{"compound": "chalcopyrite lithium indium telluride", "space_group": "I-42d", "system": "+1.5% equibiaxial strain in (001)", "method": "DFT-PBE", "lowest q = 0 optical phonon frequency ν_opt (minus sign if imaginary) [cm-1]": 44.49}
{"compound": "tetragonal bismuth arsenate", "space_group": "I-4", "method": "MACE-MPA-0 (machine-learned potential)", "ΔHf [eV per atom]": -1.32, "observed": "BiAsO4 (phase not stated): formation enthalpy -795.21 kJ/mol (298.15 K)"}
{"compound": "orthorhombic zinc telluride", "space_group": "Cmcm", "method": "WC", "density of states within about 0.4 eV of the Fermi energy [states/eV per atom]": 0.290}
{"compound": "tetragonal Fe7Co4Pd3", "space_group": "P4/mmm", "method": "DFT-PBE", "crystal density [g/cm^3]": 8.927, "mean nearest-neighbour distance [Å]": 2.534, "cell length a [Å]": 2.778, "cell length c [Å]": 22.79, "mean distance d_avg of the 14 nearest atoms from the Pd site [Å]": 2.840}
{"compound": "monoclinic ordered Ge1.5Si1.5N4", "space_group": "Cc", "system": "+1.5% equibiaxial strain in (001)", "method": "DFT-r2SCAN", "theoretical smallest direct gap [eV]": 3.285}
{"compound": "Ru2NiCu", "space_group": "R3m", "method": "SCAN", "remark": "doubtful: it includes the strain energy of another functional's geometry", "ΔHf [eV per atom]": 0.17}
{"compound": "trigonal TaNb2C3", "space_group": "P-3m1", "system": "uniaxial strain ∥ [0001]: +3.6%", "method": "DFT-PBE", "cell length a [Å]": 3.140, "cell length c [Å]": 8.047, "crystal density [g/cm^3]": 9.733, "mean nearest-neighbour distance [Å]": 2.248, "distance from carbon to the closest atom in its first coordination shell [Å]": 2.245, "longest C–neighbour distance in the first coordination sphere [Å]": 2.270}
{"compound": "cubic Ir4ZrGa3", "space_group": "Im-3m", "system": "cell parameters taken from Ir4AlGa3", "method": "DFT-PBEsol", "mean nearest-neighbour distance [Å]": 2.607, "mean distance d_avg of the 8 nearest atoms from the Zr site [Å]": 2.607}
{"compound": "keatite (SiO2)", "space_group": "P43212", "method": "DFT-PBEsol", "mean atomic volume [Å³/atom]": 14.4, "observed": "volume 13.34 Å³/atom (diffraction)"}
{"compound": "HfZrSnSe6", "system": "two-dimensional (2D) nanosheet, under an in-plane biaxial strain of +3%", "method": "DFT-PBE", "ionization potential [eV]": 5.97}
{"compound": "tetragonal NiCu4Zn5", "space_group": "P4/mmm", "system": "under biaxial strain of +1.6% in the (001) plane, other dimensions fixed", "method": "DFT-PBE", "theoretical bandgap energy [eV]": 0.00}
{"compound": "monoclinic Sc2GaAlN4", "space_group": "Cm", "system": "-4.5% equibiaxial strain in (001)", "method": "CHGNet 0.3.0 (machine-learned potential)", "mean atomic volume [Å³/atom]": 10.5}
{"compound": "tungsten ditelluride", "system": "two-dimensional (2D) nanosheet", "method": "DFT (LDA)", "lowest q = 0 optical phonon frequency ν_opt (minus sign if imaginary) [cm-1]": 121.2}
{"compound": "monoclinic SnSi5Ge6", "space_group": "Cm", "system": "uniaxial strain ∥ [100]: -1.2%", "method": "PET-OMAD-S (machine-learned potential)", "mean atomic volume [Å³/atom]": 22.1}
{"compound": "rhombohedral RuMn3S8", "space_group": "R-3", "method": "PET-OMat-S (machine-learned potential)", "G_VRH [GPa]": 138.4, "E_VRH [GPa]": 341.6, "elastic constant C11 [GPa]": 388.2, "elastic constant C12 [GPa]": 105.5, "elastic constant C13 [GPa]": 143.0, "elastic constant C33 [GPa]": 366.6}
{"compound": "cubic MnNi3", "space_group": "Pm-3m", "system": "+0.8% equibiaxial strain in (110)", "method": "DFT (LDA)", "crystal density [g/cm^3]": 9.195, "mean nearest-neighbour distance [Å]": 2.431, "distance from nickel to the closest atom in its first coordination shell [Å]": 2.431, "longest Ni–neighbour distance in the first coordination sphere [Å]": 2.463, "strain perpendicular to the (110) plane [%]": -0.550}
{"compound": "monoclinic potassium hexachlorostannate", "space_group": "P2_1/c", "method": "DFT-PBE", "mean atomic volume [Å³/atom]": 30.8, "observed": "K2SnCl6 (P4/mnc): volume 27.61 Å³/atom (diffraction)"}
{"compound": "orthorhombic MnFeCo3Ni3", "space_group": "Pmm2", "method": "PET-OMat-S (machine-learned potential)", "mean atomic volume [Å³/atom]": 11.1}
{"compound": "monoclinic ordered Hf0.25Zr0.75O2", "space_group": "C2/m", "system": "-4.5% strain along [010], no Poisson relaxation", "method": "DFT-PBEsol", "strain energy Es [meV per atom]": 41.18, "uniaxial tensile stress (negative in compression) [GPa]": -23.60}
{"compound": "tetragonal TiVO4", "space_group": "I-4m2", "system": "+2.4% equibiaxial strain in (001)", "method": "PW91", "density of states within about 0.2 eV of the Fermi energy [states/eV per atom]": 0.551, "near-EF spin polarization [%]": 97.28, "maximum local spin moment [Bohr magnetons]": 0.995}
{"compound": "orthorhombic AlBN2", "space_group": "Imm2", "system": "+1.6% strain along [010], no Poisson relaxation", "method": "PBE+D3(BJ)", "theoretical bandgap energy [eV]": 2.31}
{"compound": "InGa2As3", "space_group": "P3m1", "method": "DFT-PBEsol", "ΔHf [eV per atom]": -0.25}
{"compound": "Cd2ZnS3", "space_group": "I-4m2", "system": "+3% uniaxial strain along [100]", "method": "WC", "theoretical bandgap energy [eV]": 1.08}
{"compound": "BeY2P2S", "space_group": "P-6m2", "method": "DFT-PBE", "mh* (harmonic average over directions) [m0]": 0.476}
{"compound": "orthorhombic ordered W0.2Mo0.8", "space_group": "Fmmm", "system": "shear strain of +3.6% between the [001] and [010] directions", "method": "EAM (force field)", "strain energy Es [meV per atom]": 9.260, "tangential stress [GPa]": 5.189}
{"compound": "tetragonal Li2CdSiTe4", "space_group": "I-4", "system": "shear strain of +2.25% between the [100] and [001] directions", "method": "DFT-PBE", "remark": "doubtful", "electron effective mass [m0]": 0.61}
{"compound": "tetragonal NaLi2F3", "space_group": "I4/mmm", "system": "uniaxial strain ∥ [001]: -2%", "method": "DFT-PBE", "electron effective mass [m0]": 0.71}
{"compound": "cubic Fe3AlSi", "space_group": "Pm-3m", "method": "DFT (LDA)", "remark": "doubtful", "density of states within about 0.2 eV of the Fermi energy [states/eV per atom]": 0.657, "near-EF spin polarization [%]": -20.68}
{"compound": "orthorhombic MnZnTiO4", "space_group": "Imma", "system": "uniaxial strain ∥ [001]: +0.75%", "method": "DFT-PBE", "mean atomic volume [Å³/atom]": 11.4}
{"compound": "rhombohedral CdHgSeTe", "space_group": "R3m", "method": "DFT-PBEsol", "mean atomic volume [Å³/atom]": 31.5}
{"compound": "monoclinic PdPt2NiSi4", "space_group": "Pm", "system": "cell parameters taken from CoPt2NiSi4", "method": "DFT-r2SCAN", "density of states within about 0.2 eV of the Fermi energy [states/eV per atom]": 0.259}
{"compound": "monoclinic ordered Hf0.4Zr0.6O2", "space_group": "C2/m", "system": "shear strain of +4.5% between the [001] and [010] directions", "method": "DFT-r2SCAN", "electron effective mass [m0]": 0.95}